Calculated properties

- CsRbCd2P2 (P4mm): PET-MAD-S 1.6+D3(BJ) (machine-learned potential) formation energy from the elements -0.49 eV atom⁻¹
- SrTiNiAs2 (I-4m2, tetragonal): HSE06 hybrid DFT (remark: doubtful: it includes the strain energy of another functional's geometry) formation energy from the elements -1.01 eV atom⁻¹
- HfNb2TaC4 (P2/m, monoclinic): r2SCAN meta-GGA formation energy from the elements -0.83 eV atom⁻¹
- Ba2PbF6 (Immm, orthorhombic): HSE06 hybrid DFT formation energy from the elements -3.49 eV atom⁻¹
- BiInS2 (R3m): DFT (PBEsol) formation energy from the elements -0.36 eV atom⁻¹
- ordered Mg0.25Zn0.75O (Cmmm, orthorhombic): HSE06 hybrid DFT (remark: doubtful: it includes the strain energy of another functional's geometry) formation energy from the elements -1.78 eV atom⁻¹
- AlTaO4 (I41md, tetragonal): HSE06 hybrid DFT formation energy from the elements -3.04 eV atom⁻¹
- Hg3S2Se (Immm, orthorhombic): MACE-MPA-0 (machine-learned potential) formation energy from the elements 0.00 eV atom⁻¹
- IrGe (Pnma, orthorhombic): DFT-LDA (remark: doubtful: it includes the strain energy of another functional's geometry) formation energy from the elements -0.26 eV atom⁻¹ [expt.: formation enthalpy = -66.21 kJ/mol (direct synthesis calorimetry)]
- Ag3InSnBi (R3, rhombohedral): r2SCAN meta-GGA formation energy from the elements 0.12 eV atom⁻¹
- MgCdMo2N4 (P-3m1): RPA@r2SCAN formation energy from the elements -0.45 eV atom⁻¹
- LaRu (P63/mmc, hexagonal): MS-PBEl formation energy from the elements -0.17 eV atom⁻¹
- HfCu (P4/nmm): SOGGA formation energy from the elements -0.16 eV atom⁻¹
- LiYTe2 (P3m1, trigonal): HSE06 hybrid DFT formation energy from the elements -1.52 eV atom⁻¹
- AuAs (P-3m1, trigonal): PET-OMat-S (machine-learned potential) formation energy from the elements 0.04 eV atom⁻¹
- ScAl2 (P6/mmm): HSE06 hybrid DFT (remark: doubtful: it includes the strain energy of another functional's geometry) formation energy from the elements -0.52 eV atom⁻¹ [expt.: ScAl2 (Fd-3m): formation enthalpy = -141.6 kJ/mol (reaction calorimetry)]
- Zr3Ag2PdAl3 (P-62m): HSE06 hybrid DFT formation energy from the elements -0.50 eV atom⁻¹
- AlGa2Ge (P4/mmm, tetragonal): HSE06 hybrid DFT (remark: doubtful: it includes the strain energy of another functional's geometry) formation energy from the elements 0.15 eV atom⁻¹
- Ba2Rh2Zn (R-3m, rhombohedral): PET-OMat-S (machine-learned potential) formation energy from the elements -0.26 eV atom⁻¹
- ordered BeZnS0.5Te1.5 (Pm, monoclinic): WC (remark: doubtful: it includes the strain energy of another functional's geometry) formation energy from the elements -0.47 eV atom⁻¹
- BaNiRhP2 (I-4m2, tetragonal): HSE06 hybrid DFT formation energy from the elements -0.92 eV atom⁻¹
- MgGa2SnO6 (R3, rhombohedral): HSE06 hybrid DFT (remark: doubtful: it includes the strain energy of another functional's geometry) formation energy from the elements -2.06 eV atom⁻¹
- Cd5ZnS4Se2 (P3m1, trigonal): DFT (PBEsol) formation energy from the elements -0.62 eV atom⁻¹
- Pb3Si5 (R3m, rhombohedral): optB88-vdW (remark: doubtful: it includes the strain energy of another functional's geometry) formation energy from the elements 0.44 eV atom⁻¹
- Te2PtS6 (C2/m, monoclinic): HSE06+D3(BJ) formation energy from the elements -0.15 eV atom⁻¹
- MgCdHgSe3 (Imm2, orthorhombic): PBEsol+D3(BJ) (remark: doubtful: it includes the strain energy of another functional's geometry) formation energy from the elements -0.59 eV atom⁻¹
- InGaSb2 (P4/nmm): HSE06 hybrid DFT formation energy from the elements 0.02 eV atom⁻¹
- ScLa2Ga3 (P4/mmm): HSE06 hybrid DFT formation energy from the elements -0.63 eV atom⁻¹
- LaYAuGe (Amm2): PET-MAD-S 1.6 (machine-learned potential) formation energy from the elements -0.94 eV atom⁻¹
- Sc3CuAl3Si2 (P-62m, hexagonal): DFT (PBEsol) formation energy from the elements -0.67 eV atom⁻¹
- ordered Sn0.2Si0.8 (C2/m, monoclinic): PET-OMAD-S (machine-learned potential) formation energy from the elements 0.08 eV atom⁻¹
- V4CoZn (P4/mmm, tetragonal): PET-OMat-S (machine-learned potential) formation energy from the elements -0.03 eV atom⁻¹